Within r2SCAN+SOC, the (001) surface of bismuth indium sulfide (BiInS₃) (Pnma) (13.0 Å slab) is found to have an E_surf of 0.12 J/m^2.

Within MS-PBEl, a (101̄0)-oriented intermetallic Hf₃Ir₂RhAl₃ surface (P6̄2m) (18.6 Å slab) is found to have a work function of 4.07 eV.

Within r2SCAN+SOC, C replacing N (C_N) (next to 3 Hf and 3 Sc) in scandium hafnium nitride (Sc₂HfN₃) (P3̄m1) (1/12 substitution) is found to have a substitution energy of 2.00 eV.

Within r2SCAN+D3(BJ)+SOC, a (001)-oriented CsAuSe₂S surface (C2/c) (3.5 Å slab) is found to have an electron affinity (EA) of 2.65 eV.

Within PET-OMAD-S+D3(BJ) (machine-learned potential), SbTeCl (P3m1) is found to have an atomic volume of 28.6 Å³/atom.

Within PET-OMat-S (machine-learned potential), Zr replacing Sr (Zr_Sr) (4-fold site) in intermetallic Sr₃Mg₂ (P4/mbm) (1/18 substitution) is found to have a substitution energy of 2.12 eV.

Within r2SCAN, the (101) surface of barium nickel gold phosphide (BaNiAuP) (P4/nmm) (3.7 Å slab) is found to have an E_surf of 0.70 J/m^2.

Within r2SCAN, intermetallic Mn₂Pd₃ (I4/mmm) (remark: not the ground state) is found to have a net spin moment of 1.86 Bohr magnetons per atom.

Within HSE12s, Pb₂SnS₂Se (Pm) is found to have a calculated max. energy gap near EF of 0.380 eV and a calculated HOMO-LUMO gap of 0.380 eV.

Within LDA, Al substituting for Mg in Ca2MgCu2 (P-3m1) (1 in 6) is found to have a mean density of states in a window of roughly ±0.4 eV centred on EF of 0.673 states/eV per atom.

Within PBEsol, barium uranium telluride (BaUTe₄) (C2/m) is found to have a closest atom–atom distance of 2.816 Å.

a (110)-oriented intermetallic VNi₂Zn surface (P4/mmm) (3.6 Å slab) was studied in HSE06, where its mean density of states in a window of roughly ±0.2 eV centred on EF equals 0.484 states/eV per atom.

The (112̄0) surface of barium osmium fluoride (BaOsF₆) (R3̄m) (11.3 Å slab) was studied in HSE06, where its highest spin magnetic moment among all atomic sites equals 1.221 μ_B.

Within PBEsol, the (110) surface of TmPd2Sn (Fm-3m) (4.7 Å film) (remark: doubtful) is found to have a mean density of states in a window of roughly ±0.2 eV centred on EF of 2.925 states/eV per atom.

Within PBEsol, a (311)-oriented Cu3Au-type TiPt₃ surface (3.5 Å slab) is found to have a work function of 4.84 eV. Experiment gives TiPt3 (Pm-3m) a work function of 5.02 eV (single crystal, (111) face, ultraviolet photoelectron spectroscopy).

Sr₂Mn₄Si₃Ge (Amm2) was studied in PBEsol, where its mixing energy relative to SrMn₂Ge₂ and SrMn₂Si₂ in the I4/mmm structure equals -0.943 meV per atom, its νH equals 0.204, its speed of sound (longitudinal, polycrystalline) equals 5.505 km/s, its shear sound speed (polycrystalline) equals 3.356 km/s and its Debye temperature derived from elastic moduli equals 427.2 K.